When NiAg2Cu4 (space group R3m, no. 160) is calculated with r²SCAN, the electronic density of states near the Fermi level (within about 0.2 eV) is 0.394 states/eV per atom and the spin polarization near the Fermi level is -23.86 %.
We ran MACE-MPA-0 (machine-learned potential) on CsCoBr3 (space group P63/mmc, no. 194) and found that its ΔHf is -1.1 eV atom⁻¹.
When AuIn2BiSe2 (space group I-4m2, no. 119) is calculated with GGA-PBEsol, the ΔHf is -0.1 eV atom⁻¹.
We ran r²SCAN on high-temperature BaSiO3 (at 6 gigapascals) and found that its computed direct band gap is 5.935 eV.
When La2AlO2 (space group I4/mmm, no. 139) is calculated with MACE-MPA-0 (machine-learned potential) (remark: without LO-TO splitting), the ω_max(Γ) is 409 cm⁻¹.
When K2PdHg2Cl8 (space group C2/m, no. 12) (+3% biaxial strain parallel to (100)) is calculated with sX-LDA, the computed direct band gap is 3.428 eV.
We ran PET-OMat-S (machine-learned potential) on PdNiAu6 (space group I4/mmm, no. 139) (+1% biaxial strain parallel to (001)) and found that its atomic volume is 17 Å3/atom.
When zircon-type YbAsO4 (ε_[001] = -1.5%, uniaxial) is calculated with MS0, the average electron effective mass is 0.42 m_e.
When TiSi (space group Cmmm) (+1.5% uniaxial strain along [001], other dimensions held) is calculated with GGA-PBEsol, the electronic density of states near the Fermi level (within about 0.2 eV) is 0.542 states/eV per atom, the ⟨vF⟩ is 4.322 10⁵ m/s, the ΔE vs. the undeformed cell is 2.335 meV per atom and the σ (uniaxial, tension positive) is 3.813 GPa.
We ran HSE on InCuTiCl6 (space group P312) (+1.5% biaxial strain in the (0001) plane) and found that its atomic volume is 28 Å3/atom.
We ran WC on CrB-type YSi (shear strain of +2.25% between the [001] and [010] directions) and found that its electronic density of states near the Fermi level (within about 0.2 eV) is 0.545 states/eV per atom and its ⟨vF⟩ is 4.181 10⁵ m/s.
We ran PET-OMat-S (machine-learned potential) on La2Ni3MnGe4 (space group P-4m2) and found that its stiffness matrix element C44 is 61.31 GPa, its ν_VRH is 0.295, its isotropic aggregate VP is 4.584 km/s, its transverse sound velocity vt of the polycrystalline aggregate is 2.472 km/s and its ΘD (elastic) is 315.1 K.
When Cu2Ni3Sn2 (space group C2/m, no. 12) (at 9 gigapascals) is calculated with r²SCAN, the first-shell Cu bond distance (max.) is 2.737 Å and the relative volume variation is -6.660 %.
In the lab, unstrained BaTiO3 (phase not stated) shows an electron mass of 10 m_e (smallest effective mass, slightly oxygen-deficient). We ran mTASK on BaTiO3 (space group Amm2, no. 38) (shear strain of +4.5% between the [010] and [100] directions) and found that its average electron effective mass is 0.89 m_e.
When BaCaNH (space group P63mc, no. 186) is calculated with HSE, the computed direct band gap is 2.804 eV and the hole effective mass (harmonic mean over directions) is 1.753 m_e.
We ran r²SCAN on HfSiGe2O8 (space group C2/m, no. 12) (C2/m atomic arrangement with 33% mixed pairs) and found that its energy relative to the C2/m ordering with 67% unlike pairs is 39.05 meV per atom.
We ran GW (G0W0@r2SCAN) on K3Au2Br5 (space group I4/mmm, no. 139) and found that its computed band gap Eg is 1.1 eV.
When Ta2Mn3Al (space group Cmmm, no. 65) (+2.4% biaxial strain parallel to (001)) is calculated with SCAN+rVV10, the total magnetic moment per atom is 0.3 μB/atom.
When Rb2GeH5F (space group I4mm, no. 107) (constrained to the Rb2SiH5F lattice) is calculated with SCAN, the computed direct band gap is 2.604 eV.
We ran r²SCAN on NbNi2Si3 (space group R3m, no. 160) and found that its electronic density of states near the Fermi level (within about 0.2 eV) is 0.430 states/eV per atom.
When MgSn3N4 (space group I4/mmm, no. 139) is calculated with r²SCAN, the atomic volume is 13 Å3/atom.
We ran HLE17 on Sr2Ca2AsBiO (space group I4mm, no. 107) and found that its average electron effective mass is 0.29 m_e.
When U4Ir4TlIn (space group P4/m) (+2.25% biaxial strain in the (001) plane, other dimensions held) is calculated with GGA-PBEsol, the nearest-neighbor distance averaged over all atoms is 2.852 Å, the shortest In–neighbor distance in the first coordination shell is 3.013 Å and the first-shell In bond distance (max.) is 3.432 Å.
When Cd2HgMg2S4Se (space group C2, no. 5) (C2 atomic arrangement with 61% mixed pairs) is calculated with r²SCAN, the atomic volume is 20 Å3/atom.
We ran r²SCAN on RuPt2Ni2Si5 (space group P4mm, no. 99) and found that its electronic density of states near the Fermi level (within about 0.2 eV) is 0.370 states/eV per atom.
When LiCdPS4 (space group I-4, no. 82) is calculated with r²SCAN, the hole effective mass (harmonic mean over directions) is 1.055 m_e.
Measurements on CH6N4O4 (P21/c) at ambient pressure find a volume of 9.09 Å³/atom (296 K, diffraction). When CH6N4O4 (space group P21/c) (at 2 GPa) is calculated with PET-MAD-S 1.6+D3(BJ) (machine-learned potential), the atomic volume is 8 Å3/atom.
We ran BEEF-vdW on U3RuRh2Sn3 (space group P-6, no. 174) ((0001) in-plane biaxial strain of +1.5%, no out-of-plane cell relaxation) and found that its electronic density of states near the Fermi level (within about 0.2 eV) is 1.450 states/eV per atom, its spin polarization near the Fermi level is 68.55 %, its maximum site-projected spin moment is 2.194 μB, its ΔE vs. the undeformed cell is 6.585 meV per atom and its half-trace of the in-plane stress tensor (compression negative) is 3.418 GPa.
When HfTi4S10 (space group P-3m1, no. 164) (+1.5% biaxial strain parallel to (0001)) is calculated with HSE06+D3(BJ), the computed direct band gap is 1.163 eV.
As measured, Rh (Fm-3m) has a volume of 13.75 Å³/atom (diffraction). We ran PET-OMat-S (machine-learned potential) on hcp Rh and found that its atomic volume is 14 Å3/atom.
When La3In4Ge2 (space group C2/m, no. 12) is calculated with r²SCAN, the ΔHf is -0.7 eV atom⁻¹.
When Fe2Co9Pd (space group P3m1, no. 156) is calculated with GGA-PBEsol, the maximum site-projected spin moment is 2.533 μB.